First-principles data

## Sr2ZrSnO6 in Fm-3m
DFT (r2SCAN) results
crystallographic density Dx: 5.766 g/cm3
average nearest-neighbor distance: 2.215 angstrom
lattice parameter a: 8.214 angstrom
shortest Sn–X distance (X any atom): 2.040 angstrom

## NaLaSn2O6 in I-42m, under biaxial strain of -2% in the (110) plane
DFT (PBEsol) results
remark: doubtful
elastic strain energy: 10.82 meV/atom

## Sr2BiNbO6 in Pmm2
DFT (r2SCAN) results
remark: doubtful
reciprocal of the direction-averaged inverse hole effective mass: 1.123 m₀

## InGaSb2 in R-3m
DFT-LDA results
N(E) within ~0.2 eV of EF: 0.595 states/eV per atom
mean magnitude of the group velocity on the Fermi surface: 8.960 10⁵ m/s

## In4Se3S in P3m1
PBE+D3(BJ) results
remark: without LO-TO splitting
ω_max(Γ): 260 cm^-1

## TaCoAl4 in R-3m
PET-OMat-S (machine-learned potential) results
heat of formation: 0.0 eV per atom

## RuNiSi4 in R-3m
vdW-DF-cx results
N(E) within ~0.2 eV of EF: 0.347 states/eV per atom

## VZn3 in Pm-3m, under biaxial strain of -3% in the (001) plane
WC results
volume: 13 Å3/atom
measured: unstrained VZn3 (Pm-3m): volume = 14.24 Å³/atom (diffraction)

## Sn2Ge2Se3Te in P4/mmm, at 0.5 GPa
DFT-LDA results
volume: 24 Å3/atom

## PtNi3Al4 in R3
AM05 results
remark: doubtful
N(E) within ~0.2 eV of EF: 0.255 states/eV per atom

## InAl2As2Sb in Imm2
PBE+D3(BJ) results
electron effective mass: 0.07 m₀

## Si5GeP8 in Pm
DFT (PBEsol) results
volume: 21 Å3/atom

## InGa7PAs7 in Cm, under biaxial strain of +1% in the (001) plane
DFT (PBE) results
lattice parameter a: 28.02 angstrom
unit-cell parameter b: 4.111 angstrom
unit-cell parameter c: 7.021 angstrom
crystallographic density Dx: 4.927 g/cm3
average nearest-neighbor distance: 2.480 angstrom
shortest P nearest-neighbour distance: 2.418 angstrom

## Ta2Ni3P4 in Cmce
DFT (PBE) results
net magnetic moment μ: 0.0 μB per atom

## ordered SnS1.5Se0.5 in Cm, at 3 GPa
HSE06@PBE results
calculated min. direct gap: 1.500 eV

## NaTaO3 in R-3
DFT (PBE) results
crystallographic density Dx: 6.263 g/cm3
average nearest-neighbor distance: 2.025 angstrom
lattice parameter a: 5.387 angstrom
unit-cell parameter c: 15.95 angstrom
average of the 6 shortest interatomic distances from the Na site: 2.457 angstrom
measured: NaTaO3 (perovskite type, Pnma): density = 7.119 g/cm³ (X-ray cell volume)

## ordered Mg0.2Zn0.8O in R3m
MACE-MPA-0 (machine-learned potential) results
remark: without LO-TO splitting
ω_max(Γ): 548 cm^-1

## CdI2-type ZrSe2
rev-vdW-DF2 results
C33: 40.84 GPa
C44: 12.79 GPa

## Au2In in P6_3/mmc
DFT (PBE) results
heat of formation: -0.1 eV per atom

## zinc-blende ZnS in F-43m
TPSS results
calculated electronic band gap: 2.2 eV
measured: band gap = 3.54 eV (sphalerite, 298 K)

## SrPbZrTiO6 in P4mm, -1.5% uniaxial strain along [001]
GLLB-SC results
calculated electronic band gap: 3.8 eV

## ordered Mg0.5Hg0.5Se in P3m1
WC results
Hill shear modulus: 12.07 GPa
E_Hill: 33.42 GPa
C11: 67.01 GPa
C12: 43.81 GPa
C13: 36.22 GPa

## HfCd2 in Fd-3m
AM05 results
N(E) within ~0.2 eV of EF: 1.223 states/eV per atom

## ordered Zr0.5Ti0.5S2 in P4/nbm, relaxed from Pban
DFT (PBE) results
calculated electronic band gap: 0.3 eV